- hexagonal Pr2Br3Cl3 in P-6, #174: r2SCAN+rVV10 E_form -2.48 eV atom⁻¹
- tetragonal Cd2PtEuGe in I4mm, #107: DFT (r2SCAN) magnetic moment 0.00 μ_B/atom
- orthorhombic dirubidium tetrachlorochromate in Cmce, #64: r2SCAN+U+rVV10 average volume per atom 28.6 Å³/atom; vs experiment: Rb2CrCl4 (I4/mmm): volume 29.78 Å³/atom (diffraction)
- triclinic TaHf2LuO8 in P1, #1: DFT (r2SCAN) volumetric mass density 10.00 g/cc, E_coh per atom 7.61 eV atom⁻¹